Simulation summary

Pt2CuAl (space group P4/mmm), +3% [110] uniaxial strain / DFT-LDA / lattice constant a 3.983 Å / lattice constant c 3.407 Å / density 14.78 g/cm³ / mean distance to the nearest neighbour 2.621 Å / shortest distance from Pt to its first shell of neighbours 2.621 Å / longest distance from Pt to its first shell of neighbours 2.859 Å
CrFeCoZn (space group F-43m) / DFT (PBEsol) / lattice constant a 5.771 Å / density 8.022 g/cm³ / mean distance to the nearest neighbour 2.499 Å
MgZnSSe (space group P3m1), under biaxial strain of -1.5% in the (0001) plane / DFT (PBE) / lattice constant a 3.973 Å / lattice constant c 6.708 Å / density 3.635 g/cm³ / mean distance to the nearest neighbour 2.440 Å / shortest distance from Se to its first shell of neighbours 2.473 Å / longest distance from Se to its first shell of neighbours 2.513 Å
Ni2In-type FeNiGe, under biaxial strain of +0.8% in the (11-20) plane / DFT (PBE) / lattice constant a 4.093 Å / lattice constant c 5.144 Å / density 8.417 g/cm³ / mean distance to the nearest neighbour 2.423 Å / shortest distance from Ni to its first shell of neighbours 2.348 Å / longest distance from Ni to its first shell of neighbours 2.700 Å; vs measured: unstrained FeNiGe (MnGeNi type, hexagonal, P63/mmc): a = 4.016, c = 5.082 Å
cadmium metavanadate (space group Fm-3m) / DFT (PBE) / lattice constant a 7.490 Å / density 4.905 g/cm³ / mean distance to the nearest neighbour 1.959 Å / shortest distance from V to its first shell of neighbours 1.872 Å / longest distance from V to its first shell of neighbours 1.872 Å; vs measured: CdV2O6 (C2/m): density = 4280 kg/m³
rutile-type silica / DFT (PBE) / lattice constant a 4.229 Å / lattice constant c 2.689 Å / density 4.147 g/cm³ / mean distance to the nearest neighbour 1.773 Å; vs measured: a = 4.18, c = 2.66 Å (stishovite, 298 K), density = 4.3 g/cm³ (stishovite, approximate value)
Hf3Ru3BiAsP (space group P-6) / DFT (PBEsol) / lattice constant a 6.670 Å / lattice constant c 3.892 Å / density 12.78 g/cm³ / mean distance to the nearest neighbour 2.546 Å / shortest distance from P to its first shell of neighbours 2.417 Å / longest distance from P to its first shell of neighbours 2.657 Å
LiCr2InF8 (space group I422), spins ferromagnetic / DFT (PBE) / lattice constant a 5.294 Å / lattice constant c 10.41 Å / density 4.299 g/cm³ / mean distance to the nearest neighbour 2.032 Å
Ga2Al2N3As (space group P3m1) / DFT (PBE) / lattice constant a 3.350 Å / lattice constant c 11.35 Å / density 4.672 g/cm³ / mean distance to the nearest neighbour 1.993 Å / shortest distance from Ga to its first shell of neighbours 1.985 Å / longest distance from Ga to its first shell of neighbours 2.028 Å
EuGe2-type barium disilicide, 2 GPa / DFT (PBEsol) / lattice constant a 4.016 Å / lattice constant c 5.117 Å / density 4.496 g/cm³ / mean distance to the nearest neighbour 2.674 Å / shortest distance from Ba to its first shell of neighbours 3.251 Å / longest distance from Ba to its first shell of neighbours 3.251 Å; vs measured: BaSi2 (high-pressure form, EuGe2 type, P-3m1): a = 4.047, c = 5.33 Å (X-ray diffraction), density = 4.26 g/cm³
CdHgTe2 (space group P-4m2) / DFT (PBE) / lattice constant a 4.688 Å / lattice constant c 6.608 Å / density 6.496 g/cm³ / mean distance to the nearest neighbour 2.863 Å
WMo2GeSi5 (space group Cm), -1.2% [010] uniaxial strain / r2SCAN meta-GGA / lattice constant a 12.08 Å / lattice constant b 4.511 Å / lattice constant c 4.558 Å / density 8.015 g/cm³ / mean distance to the nearest neighbour 2.590 Å / shortest distance from Ge to its first shell of neighbours 2.626 Å
InGaS2 (space group P-3m1), +0.75% biaxial strain in the (0001) plane / PBE+D3(BJ) / lattice constant a 3.751 Å / lattice constant c 15.80 Å / density 4.289 g/cm³ / mean distance to the nearest neighbour 2.449 Å / shortest distance from Ga to its first shell of neighbours 2.394 Å / longest distance from Ga to its first shell of neighbours 2.627 Å
AlB2-type VB2 (space group P6/mmm), -1% biaxial strain in the (0001) plane / DFT (PBE) / lattice constant a 2.967 Å / lattice constant c 3.044 Å / density 5.193 g/cm³ / mean distance to the nearest neighbour 1.906 Å / shortest distance from B to its first shell of neighbours 1.713 Å / longest distance from B to its first shell of neighbours 1.713 Å; vs measured: unstrained VB2 (AlB2 type, P6/mmm): a = 3.001, c = 3.061 Å; unstrained VB2 (P6/mmm): density = 5.05 g/cm³
Ni5Cu3Al4 (space group P3m1), 15 GPa / DFT (PBEsol) / lattice constant a 3.921 Å / lattice constant c 9.674 Å / density 7.633 g/cm³ / mean distance to the nearest neighbour 2.376 Å / shortest distance from Al to its first shell of neighbours 2.348 Å / longest distance from Al to its first shell of neighbours 2.872 Å
KZnLaH6 (space group P3m1) / DFT (PBEsol) / lattice constant a 5.175 Å / lattice constant c 4.189 Å / density 4.263 g/cm³ / mean distance to the nearest neighbour 1.963 Å / shortest distance from H to its first shell of neighbours 1.786 Å / longest distance from H to its first shell of neighbours 1.840 Å
CoCu (space group P63/mmc) / DFT (PBEsol) / lattice constant a 2.455 Å / lattice constant c 8.327 Å / density 9.355 g/cm³ / mean distance to the nearest neighbour 2.455 Å / shortest distance from Co to its first shell of neighbours 2.455 Å / longest distance from Co to its first shell of neighbours 2.519 Å
HfVS4, isolated sheet / DFT (PBEsol) / lattice constant a 3.401 Å / lattice constant b 5.903 Å / mean distance to the nearest neighbour 2.407 Å / height between the outermost atoms 2.970 Å / shortest distance from S to its first shell of neighbours 2.385 Å / longest distance from S to its first shell of neighbours 2.508 Å
nickel selenide (space group P42/mmc) / r2SCAN meta-GGA / lattice constant a 3.494 Å / lattice constant c 6.069 Å / density 6.172 g/cm³ / mean distance to the nearest neighbour 2.314 Å / shortest distance from Ni to its first shell of neighbours 2.314 Å / longest distance from Ni to its first shell of neighbours 2.314 Å; vs measured: NiSe (phase not stated): density = 7.2 g/cm³ (300 K)
Mg2CdZnS4 (space group I-42m), under biaxial strain of -2.4% in the (001) plane / DFT (PBE) / lattice constant a 5.575 Å / lattice constant c 11.63 Å / density 3.259 g/cm³ / mean distance to the nearest neighbour 2.404 Å / shortest distance from Cd to its first shell of neighbours 2.550 Å / longest distance from Cd to its first shell of neighbours 2.550 Å
PbSiGe2 (space group R3m), +0.8% [0001] uniaxial strain / DFT (PBE) / lattice constant a 4.220 Å / lattice constant c 21.29 Å / density 5.775 g/cm³ / mean distance to the nearest neighbour 2.522 Å / shortest distance from Ge to its first shell of neighbours 2.425 Å / longest distance from Ge to its first shell of neighbours 2.794 Å
Pb8C7Ge (space group P3m1), at 4 GPa / rev-vdW-DF2 / lattice constant a 3.722 Å / lattice constant c 25.77 Å / density 9.743 g/cm³ / mean distance to the nearest neighbour 2.306 Å / shortest distance from Ge to its first shell of neighbours 2.745 Å / longest distance from Ge to its first shell of neighbours 2.801 Å
In2AlSb3 (space group P3m1) / DFT (PBEsol) / lattice constant a 4.522 Å / lattice constant c 11.09 Å / density 5.261 g/cm³ / mean distance to the nearest neighbour 2.739 Å
TlTi5Se8 (space group C2/m), 2 GPa / DFT (PBE) / lattice constant a 18.68 Å / lattice constant b 3.536 Å / lattice constant c 9.107 Å / density 6.126 g/cm³ / mean distance to the nearest neighbour 2.590 Å / shortest distance from Tl to its first shell of neighbours 3.424 Å; vs measured: TlTi5Se8 (C2/m): a = 18.773, b = 3.583, c = 9.107 Å (diffraction, on the paper's own axes)
InGaAl2P4 (space group Pmm2) / DFT (PBEsol) / lattice constant a 3.931 Å / lattice constant b 7.885 Å / lattice constant c 5.543 Å / density 3.503 g/cm³ / mean distance to the nearest neighbour 2.382 Å
Nb2P5 (space group Pnma), under biaxial strain of -0.5% in the (001) plane / DFT (PBE) / lattice constant a 16.74 Å / lattice constant b 3.340 Å / lattice constant c 7.954 Å / density 5.089 g/cm³ / mean distance to the nearest neighbour 2.406 Å / shortest distance from Nb to its first shell of neighbours 2.492 Å; vs measured: Nb2P5 (orthorhombic high-pressure phase, quenched, Pnma): a = 16.727, b = 3.345, c = 7.909 Å (single crystal, 150 K, Pnma setting, single-crystal X-ray diffraction, on the paper's own axes)
In6As5N (space group P31m), under biaxial strain of -1.2% in the (0001) plane / r2SCAN meta-GGA / lattice constant a 7.141 Å / lattice constant c 6.895 Å / density 5.876 g/cm³ / mean distance to the nearest neighbour 2.430 Å / shortest distance from N to its first shell of neighbours 2.187 Å / longest distance from N to its first shell of neighbours 2.203 Å
Cd5S3Se2 (space group R3m) / DFT (PBEsol) / lattice constant a 4.195 Å / lattice constant c 51.43 Å / density 5.186 g/cm³ / mean distance to the nearest neighbour 2.555 Å / shortest distance from S to its first shell of neighbours 2.524 Å / longest distance from S to its first shell of neighbours 2.547 Å
Bi3SbSe6, isolated sheet, +1% in-plane uniaxial strain perpendicular to the shortest lattice vector / DFT (PBEsol) / lattice constant a 4.073 Å / lattice constant b 7.150 Å / mean distance to the nearest neighbour 2.848 Å / height between the outermost atoms 6.937 Å / shortest distance from Se to its first shell of neighbours 2.738 Å / longest distance from Se to its first shell of neighbours 3.082 Å
Bi2FeAlO6 (space group R3), under biaxial strain of -2% in the (0001) plane / DFT (PBEsol) (remark: not the ground state) / lattice constant a 5.378 Å / lattice constant c 13.79 Å / density 8.607 g/cm³ / mean distance to the nearest neighbour 1.989 Å / shortest distance from Bi to its first shell of neighbours 2.302 Å / longest distance from Bi to its first shell of neighbours 2.425 Å
alpha-germanium telluride (space group R3m) / DFT (PBEsol) / lattice constant a 4.156 Å / lattice constant c 10.43 Å / density 6.395 g/cm³ / mean distance to the nearest neighbour 2.831 Å / shortest distance from Ge to another atom 2.831 Å; vs measured: a = 4.165, c = 10.67 Å (rhombohedral distorted rocksalt, 309 K, hexagonal setting, neutron powder diffraction), density = 6.14 g/cm³
Pd2HgAg (space group C2/m) / DFT (PBE) / lattice constant a 9.349 Å / lattice constant b 2.986 Å / lattice constant c 5.042 Å / density 12.54 g/cm³ / mean distance to the nearest neighbour 2.850 Å / β of the conventional cell 101.1 °